Calculated properties

Compound	Symmetry	Case	observed	Theory	Volume [Å³ per atom]
In5As2P2Sb	P1	P1-ordered, unlike-pair fraction 44%	-	r2SCAN	29
Cu2ZnPbS4 (copper zinc lead sulfide)	Ama2	-	-	r2SCAN	21
Al6PSb5	Pmmm	-	-	PET-OMat-S (machine-learned potential)	21
C26H18Se2	P-1	2 GPa	C26H18Se2 (P-1) at ambient pressure: volume 11.06 Å³/atom (292 K, diffraction)	LDA	9